Crystal & Space group & Case & Theory & Remark & Result & expt. \\
\hline
In6Se5S & - & sheet, -1% biaxial strain in its plane & PBE & doubtful & electron affinity (EA) 4.4 eV & - \\
In$_2$AlGaN$_4$ & P3m1, no. 156 & +0.8% uniaxial strain along [11-20] & PBEsol & - & orientationally averaged effective hole mass (harmonic average) 0.263 m_e; strain energy 0.483 meV per atom; applied uniaxial stress (σ > 0 for tension) 1.567 GPa & - \\
TiSnSe$_4$ & Imma, no. 74 & - & PBE & - & cell volume per atom 26 Å^3/atom & - \\
Cd$_2$Zn$_3$S$_3$Se$_2$ & R3m, no. 160 & +1.6% biaxial strain in the (0001) plane & WC & - & CBM effective mass 0.13 m_e & - \\
Sr$_4$AlNbO$_8$ & C2/m, no. 12 & - & vdW-DF-cx & - & orientationally averaged effective hole mass (harmonic average) 2.829 m_e & - \\
fluorite calcium fluoride & - & +0.5% biaxial strain in the (111) plane & LDA & - & cell volume per atom 13 Å^3/atom & unstrained CaF2 (Fm-3m): volume 13.59 Å³/atom (diffraction) \\
wurtzite AlN & P63mc & at 12 GPa & r2SCAN+D4 & - & static dielectric constant ε$_0$ 8 & AlN (P63mc) at ambient pressure: static permittivity 8.8 (at 10 GHz) \\
zincblende aluminum antimonide & - & - & HSE06@PBE & - & computed direct gap E$_g$,dir 1.934 eV & smallest direct gap 2.22 eV (zincblende) \\